Computed values

Within SevenNet-l3i5 (machine-learned potential), NiCoIrSi<sub>6</sub> [Imm2] (remark: without LO-TO splitting) is found to have a highest optical phonon frequency at Γ of 357 cm-1.
TiMoN<sub>2</sub> [P-6m2] was studied in PET-MAD-S 1.6 (machine-learned potential) (remark: without LO-TO splitting), where its highest optical phonon frequency at Γ equals 647 cm-1.
Within PET-OMat-S (machine-learned potential), VSnBa<sub>2</sub>O<sub>6</sub> [P4/mmm] (remark: without LO-TO splitting) is found to have a highest optical phonon frequency at Γ of 685 cm-1.
Measurements on AlTi4N3 (P63/mmc) find a highest zone-centre phonon of 592 cm⁻¹ (300 K, Raman scattering). Within PET-MAD-S 1.6 (machine-learned potential), AlTi<sub>4</sub>N<sub>3</sub> [P6<sub>3</sub>/mmc] (remark: without LO-TO splitting) is found to have a highest optical phonon frequency at Γ of 594 cm-1.
Measurements on ZrBaO3 (Pm-3m) find a highest zone-centre phonon of 516 cm⁻¹ (cubic perovskite, single crystal, infrared reflectivity with Kramers-Kronig analysis). cubic ZrBaO<sub>3</sub> (P4mm starting geometry) was studied in PBE (remark: without LO-TO splitting), where its highest optical phonon frequency at Γ equals 469 cm-1.
Within PET-OMat-S (machine-learned potential), Cd3SnTe4 [Pm-3m] (remark: without LO-TO splitting) is found to have a highest optical phonon frequency at Γ of 102 cm-1.
Within PBE, KMgH3 [Pm-3m] (remark: without LO-TO splitting) is found to have a highest optical phonon frequency at Γ of 1156 cm-1.
Within r2SCAN+rVV10, CdI2-type PtSe<sub>2</sub> (remark: doubtful: it relaxed to a cell whose proportions differ from the given one's by over 8%; without LO-TO splitting) is found to have a highest optical phonon frequency at Γ of 227 cm-1.
As measured, Si0.5Ge0.5 (diamond-type random alloy, Fd-3m) has a highest zone-centre phonon of 490 cm⁻¹ (film, 300 K, Raman scattering). Within PBEsol, wurtzite SiGe (uniaxial strain ε = -2.4% along [11-20]) (remark: without LO-TO splitting) is found to have a highest optical phonon frequency at Γ of 413 cm-1.
Within PBE, HfMgSi [P6<sub>3</sub>/mmc] (remark: without LO-TO splitting) is found to have a highest optical phonon frequency at Γ of 388 cm-1.
Within SevenNet-l3i5 (machine-learned potential), Ta2Nb2TiN5 [C2/m] (remark: without LO-TO splitting) is found to have a highest optical phonon frequency at Γ of 540 cm-1.
When unstrained MgS (Fm-3m) is measured, the highest zone-centre phonon is 240 cm⁻¹ (infrared spectroscopy). Within SevenNet-0+D3(BJ) (machine-learned potential), B3 MgS (uniaxial [111] strain of +1.5%, laterally clamped) (remark: without LO-TO splitting) is found to have a highest optical phonon frequency at Γ of 304 cm-1.